We ran r2SCAN meta-GGA on monoclinic Ca₂SiO₄ (C2/c) and found that its ∂E_g/∂p is 117 meV/GPa, its calculated hydrostatic deformation potential of the gap (dE_g/dlnV) is -8.27 eV, its calculated dE_g^dir/d ln V is -8.27 eV and its inverse volume compressibility is 71.0 GPa. In experiments on Ca2SiO4 (P21/c), the bulk modulus is 103 GPa (powder).
We ran r²SCAN+rVV10 on hexagonal InS (P6₃/mmc) and found that its ∂E_g/∂p is -11.5 meV/GPa, its calculated hydrostatic deformation potential of the gap (dE_g/dlnV) is 0.33 eV, its calculated dE_g^dir/d ln V is 0.33 eV and its inverse volume compressibility is 28.8 GPa.
We ran r2SCAN meta-GGA on SrY2PdO6 (P21/c) and found that its ∂E_g/∂p is 11.5 meV/GPa, its calculated hydrostatic deformation potential of the gap (dE_g/dlnV) is -1.27 eV, its calculated dE_g^dir/d ln V is -2.44 eV and its inverse volume compressibility is 110 GPa.
When trigonal ZrGa₅La₃O₁₄ (P321) is calculated with r2SCAN meta-GGA, the ∂E_g/∂p is 39.3 meV/GPa, the calculated hydrostatic deformation potential of the gap (dE_g/dlnV) is -5.23 eV, the calculated dE_g^dir/d ln V is -4.45 eV and the inverse volume compressibility is 133 GPa.
When 6H-PbI₂ (P3m1) is calculated with r²SCAN+rVV10, the ∂E_g/∂p is -144 meV/GPa, the calculated hydrostatic deformation potential of the gap (dE_g/dlnV) is 2.05 eV, the calculated dE_g^dir/d ln V is 2.05 eV and the inverse volume compressibility is 14.2 GPa. Experimentally, PbI2 (CdI2 type, P-3m1) has a bulk modulus of 15.44 GPa (298 K, adiabatic, Hill average from single-crystal constants, Brillouin scattering). Experimentally, PbI2 (phase not stated) has a pressure slope of the gap of -165 meV/GPa (80 K, shift of n = 1 exciton peak).
When monoclinic Al₄BaO₇ (C2/c) is calculated with r2SCAN meta-GGA, the ∂E_g/∂p is 40.8 meV/GPa, the calculated hydrostatic deformation potential of the gap (dE_g/dlnV) is -4.39 eV, the calculated dE_g^dir/d ln V is -4.37 eV and the inverse volume compressibility is 107 GPa.
When Ba(ClO3)2·H2O (C2/c) is calculated with r2SCAN meta-GGA, the ∂E_g/∂p is -27.9 meV/GPa, the calculated hydrostatic deformation potential of the gap (dE_g/dlnV) is 0.96 eV, the calculated dE_g^dir/d ln V is 1.14 eV and the inverse volume compressibility is 34.3 GPa.
When 2-MnP₄ (P1̄) is calculated with r2SCAN meta-GGA, the ∂E_g/∂p is 10.3 meV/GPa, the calculated hydrostatic deformation potential of the gap (dE_g/dlnV) is -1.49 eV, the calculated dE_g^dir/d ln V is -1.95 eV and the inverse volume compressibility is 144 GPa.
We ran r2SCAN meta-GGA on Bi3NbO7 (C2221) and found that its ∂E_g/∂p is -17.6 meV/GPa, its calculated hydrostatic deformation potential of the gap (dE_g/dlnV) is 2.08 eV, its calculated dE_g^dir/d ln V is 0.83 eV and its inverse volume compressibility is 118 GPa.
We ran r²SCAN+rVV10 on C4H5N9Zn (P21/c) and found that its ∂E_g/∂p is -79.3 meV/GPa, its calculated hydrostatic deformation potential of the gap (dE_g/dlnV) is 1.02 eV, its calculated dE_g^dir/d ln V is 1.21 eV and its inverse volume compressibility is 12.9 GPa.
When hemimorphite (Zn₄Si₂O₇(OH)₂·H₂O) is calculated with r2SCAN meta-GGA, the ∂E_g/∂p is 24.8 meV/GPa, the calculated hydrostatic deformation potential of the gap (dE_g/dlnV) is -2.10 eV, the calculated dE_g^dir/d ln V is -2.02 eV and the inverse volume compressibility is 84.4 GPa. Experiment gives Zn4Si2O7(OH)2·H2O (Imm2) a bulk modulus of 74.2 GPa (hemimorphite, single crystal, 298 K, adiabatic, Hashin-Shtrikman average from single-crystal moduli, Brillouin spectroscopy).
We ran r2SCAN meta-GGA on cubic Be₃Mg₂K₂F₁₂ (P2₁3) and found that its ∂E_g/∂p is 106 meV/GPa, its calculated hydrostatic deformation potential of the gap (dE_g/dlnV) is -4.92 eV, its calculated dE_g^dir/d ln V is -5.07 eV and its inverse volume compressibility is 46.6 GPa.
We ran r2SCAN meta-GGA on rhombohedral RuBa₃NaO₆ (R3̄c) and found that its ∂E_g/∂p is -7.3 meV/GPa, its calculated hydrostatic deformation potential of the gap (dE_g/dlnV) is 0.68 eV, its calculated dE_g^dir/d ln V is 0.76 eV, its slope of ln(magnetic moment) vs. ln(volume) is 0.09 and its inverse volume compressibility is 93.3 GPa.
We ran r2SCAN meta-GGA on orthorhombic Mo₃Gd₂O₁₂ and found that its ∂E_g/∂p is 9.1 meV/GPa, its calculated hydrostatic deformation potential of the gap (dE_g/dlnV) is -0.38 eV, its calculated dE_g^dir/d ln V is -0.51 eV, its slope of ln(magnetic moment) vs. ln(volume) is 0.01 and its inverse volume compressibility is 41.6 GPa.
We ran r²SCAN+rVV10 on monoclinic PdAs₂F₈ (C2/m) and found that its ∂E_g/∂p is -74.6 meV/GPa, its calculated hydrostatic deformation potential of the gap (dE_g/dlnV) is 1.32 eV, its calculated dE_g^dir/d ln V is 1.32 eV and its inverse volume compressibility is 17.7 GPa.
We ran r²SCAN+rVV10 on monoclinic ordered BaSe₀.₂₅S₀.₇₅ (P2/m) and found that its ∂E_g/∂p is -23.1 meV/GPa, its calculated hydrostatic deformation potential of the gap (dE_g/dlnV) is 0.99 eV, its calculated dE_g^dir/d ln V is 0.92 eV and its inverse volume compressibility is 42.8 GPa.
We ran r²SCAN+rVV10 on orthorhombic SrBr₂ (Pnma) and found that its ∂E_g/∂p is 77.3 meV/GPa, its calculated hydrostatic deformation potential of the gap (dE_g/dlnV) is -1.77 eV, its calculated dE_g^dir/d ln V is -1.77 eV and its inverse volume compressibility is 22.9 GPa.
When fergusonite NbLuO₄ is calculated with r2SCAN meta-GGA, the ∂E_g/∂p is -5.1 meV/GPa, the calculated hydrostatic deformation potential of the gap (dE_g/dlnV) is 0.82 eV, the calculated dE_g^dir/d ln V is -0.48 eV and the inverse volume compressibility is 160 GPa.
When monoclinic CuNiS₂O₈ (P2₁/c) is calculated with r²SCAN+U, the ∂E_g/∂p is -8.3 meV/GPa, the calculated hydrostatic deformation potential of the gap (dE_g/dlnV) is 0.58 eV, the calculated dE_g^dir/d ln V is 0.32 eV, the slope of ln(magnetic moment) vs. ln(volume) is 0.01 and the inverse volume compressibility is 70.4 GPa.
When tetragonal GaMg₂AgTe₄ (I4̄2m) is calculated with r²SCAN+rVV10, the ∂E_g/∂p is 79.3 meV/GPa, the calculated hydrostatic deformation potential of the gap (dE_g/dlnV) is -3.41 eV, the calculated dE_g^dir/d ln V is -3.43 eV and the inverse volume compressibility is 43.0 GPa.
When CaAg2GeSe4 (I222) is calculated with r²SCAN+rVV10, the ∂E_g/∂p is -91.9 meV/GPa, the calculated hydrostatic deformation potential of the gap (dE_g/dlnV) is 3.45 eV, the calculated dE_g^dir/d ln V is 3.31 eV and the inverse volume compressibility is 37.5 GPa.
When monoclinic Sr₂SiO₄ is calculated with r2SCAN meta-GGA, the ∂E_g/∂p is 78.3 meV/GPa, the calculated hydrostatic deformation potential of the gap (dE_g/dlnV) is -7.13 eV, the calculated dE_g^dir/d ln V is -7.25 eV and the inverse volume compressibility is 91.0 GPa.
When blue vitriol (CuSO₄·5H₂O) is calculated with r²SCAN+rVV10, the ∂E_g/∂p is 15.5 meV/GPa, the calculated hydrostatic deformation potential of the gap (dE_g/dlnV) is -0.56 eV, the calculated dE_g^dir/d ln V is -0.24 eV, the slope of ln(magnetic moment) vs. ln(volume) is 0.02 and the inverse volume compressibility is 36.1 GPa.
We ran r2SCAN meta-GGA on rhombohedral Ga₄CdAs₄Se (R3m) and found that its ∂E_g/∂p is 104 meV/GPa, its calculated hydrostatic deformation potential of the gap (dE_g/dlnV) is -6.99 eV, its calculated dE_g^dir/d ln V is -6.99 eV and its inverse volume compressibility is 67.2 GPa.
We ran r²SCAN+rVV10 on hexagonal AlNa₃K₆Sb₄ (P6₃/mmc) and found that its ∂E_g/∂p is 102 meV/GPa, its calculated hydrostatic deformation potential of the gap (dE_g/dlnV) is -2.04 eV, its calculated dE_g^dir/d ln V is -1.95 eV and its inverse volume compressibility is 20.0 GPa.
When 1111-type FeCaAsF is calculated with r2SCAN meta-GGA, the ∂E_g/∂p is -34.7 meV/GPa, the calculated hydrostatic deformation potential of the gap (dE_g/dlnV) is 2.47 eV, the calculated dE_g^dir/d ln V is 2.49 eV, the slope of ln(magnetic moment) vs. ln(volume) is 0.51 and the inverse volume compressibility is 71.1 GPa. In the lab, FeCaAsF (Cmme) shows a bulk modulus of 89.4 GPa (powder, 40 K, synchrotron XRD in helium).
When monoclinic Nb₃LaO₉ (C2) is calculated with r2SCAN meta-GGA, the ∂E_g/∂p is -42.8 meV/GPa, the calculated hydrostatic deformation potential of the gap (dE_g/dlnV) is 6.80 eV and the inverse volume compressibility is 159 GPa.
We ran r²SCAN+U on CuMnFeO4 (P4122) and found that its ∂E_g/∂p is 12.2 meV/GPa, its calculated hydrostatic deformation potential of the gap (dE_g/dlnV) is -2.06 eV, its calculated dE_g^dir/d ln V is -2.09 eV, its slope of ln(magnetic moment) vs. ln(volume) is 0.58 and its inverse volume compressibility is 169 GPa.
When orthorhombic Ag₄BaSe₃ (Cmcm) is calculated with r2SCAN meta-GGA, the ∂E_g/∂p is 4.5 meV/GPa, the calculated hydrostatic deformation potential of the gap (dE_g/dlnV) is -0.21 eV, the calculated dE_g^dir/d ln V is -0.21 eV and the inverse volume compressibility is 46.6 GPa.
We ran r²SCAN+U on rhombohedral MoCrF₆ (R3̄) and found that its ∂E_g/∂p is 19.0 meV/GPa, its calculated hydrostatic deformation potential of the gap (dE_g/dlnV) is -0.55 eV, its calculated dE_g^dir/d ln V is -1.13 eV, its slope of ln(magnetic moment) vs. ln(volume) is 0.00 and its inverse volume compressibility is 28.7 GPa.
When K2TlPaSe4 (P2/m) is calculated with r²SCAN+rVV10, the ∂E_g/∂p is -86.4 meV/GPa, the calculated hydrostatic deformation potential of the gap (dE_g/dlnV) is 2.58 eV, the calculated dE_g^dir/d ln V is 2.25 eV and the inverse volume compressibility is 29.9 GPa.
When orthorhombic MnBiCa₂O₆ (Cmc2₁) is calculated with r²SCAN+U, the ∂E_g/∂p is -41.7 meV/GPa, the calculated hydrostatic deformation potential of the gap (dE_g/dlnV) is 2.80 eV, the calculated dE_g^dir/d ln V is 1.92 eV, the slope of ln(magnetic moment) vs. ln(volume) is 0.08 and the inverse volume compressibility is 67.1 GPa.